Calculated properties

SrHg5P4 (P-3m1) was studied in MACE-MPA-0 (machine-learned potential) (remark: without LO-TO splitting), where its maximum zone-center phonon frequency (no LO-TO splitting) equals 214 cm⁻¹.
Ta3Ir2 (P4/mmm) was studied in PET-OMAD-S (machine-learned potential) (remark: without LO-TO splitting), where its maximum zone-center phonon frequency (no LO-TO splitting) equals 182 cm⁻¹.
Within GFN1-xTB (tight binding), Ga4Al2P3As3 (Pm) (remark: without LO-TO splitting) is found to have a maximum zone-center phonon frequency (no LO-TO splitting) of 380 cm⁻¹.
Within GGA-PBEsol, BaLa2Fe (R-3m) (remark: without LO-TO splitting) is found to have a maximum zone-center phonon frequency (no LO-TO splitting) of 124 cm⁻¹.
LuGa2 (P6/mmm) was studied in GGA-PBEsol (remark: without LO-TO splitting), where its maximum zone-center phonon frequency (no LO-TO splitting) equals 243 cm⁻¹.
Within PET-OMat-S (machine-learned potential), Cu3Pd3C2 (R32) (remark: without LO-TO splitting) is found to have a maximum zone-center phonon frequency (no LO-TO splitting) of 582 cm⁻¹.
Within GGA-PBEsol, ScGaInBN4 (Pm) (remark: without LO-TO splitting) is found to have a maximum zone-center phonon frequency (no LO-TO splitting) of 1009 cm⁻¹.
TaTi3Bi2P2 (P3m1) was studied in LDA (remark: without LO-TO splitting), where its maximum zone-center phonon frequency (no LO-TO splitting) equals 438 cm⁻¹.
Within r²SCAN, GdSc2ZnN (P4/mmm) (remark: without LO-TO splitting) is found to have a maximum zone-center phonon frequency (no LO-TO splitting) of 437 cm⁻¹.
Within HISS+SOC, CsRbPdC2 (P3m1) (remark: without LO-TO splitting) is found to have a maximum zone-center phonon frequency (no LO-TO splitting) of 1979 cm⁻¹.
Within GGA-PBEsol, Sc4AgCu2Zn (R-3m) (remark: without LO-TO splitting) is found to have a maximum zone-center phonon frequency (no LO-TO splitting) of 229 cm⁻¹.
CO2 (P42/mnm) (at 6 GPa) was studied in LDA (remark: without LO-TO splitting), where its maximum zone-center phonon frequency (no LO-TO splitting) equals 2376 cm⁻¹. As measured, CO2 (alpha-CO2 (cubic), Pa-3) has a highest zone-centre phonon of 2344 cm⁻¹ (film, 65 K, infrared transmission spectroscopy).